When WSSe (P3m1) is measured, the optical gap is 1.89 eV (film, 1 layer, 4 K, reflectance contrast and photoluminescence).
Task: estimate the optB88-vdW result for hexagonal WSSe (space group P-6m2, hexagonal) (-1% biaxial strain parallel to (0001)).
Answer: calculated energy gap 0.9 eV

Q: What does MS-PBEl give for rhombohedral MnB$_2$SiO$_6$ (space group R-3, rhombohedral)?
A: The calculated energy gap is 3.6 eV.

Task: estimate the HSE06 result for SiGeC2 (space group P3m1) (at 2 GPa).
Answer: calculated energy gap 2.6 eV

Task: estimate the PBE0 result for monoclinic C$_2$H$_5$F$_6$N$_2$As (space group P2$_1$/c, monoclinic).
Answer: calculated energy gap 8.4 eV